Simulation summary

Q: What does BEEF-vdW give for CsCo2Se2 (No. 139)?
A: The average DOS within approximately ±0.4 eV of the Fermi level is 0.828 states/eV per atom, the spin polarization P close to the Fermi level is 26.36 % and the maximum atom-resolved spin moment is 0.833 Bohr magnetons.
In the lab, it shows an ordered moment of 0.52 μB (single crystal, for Co, SQUID-VSM magnetisation).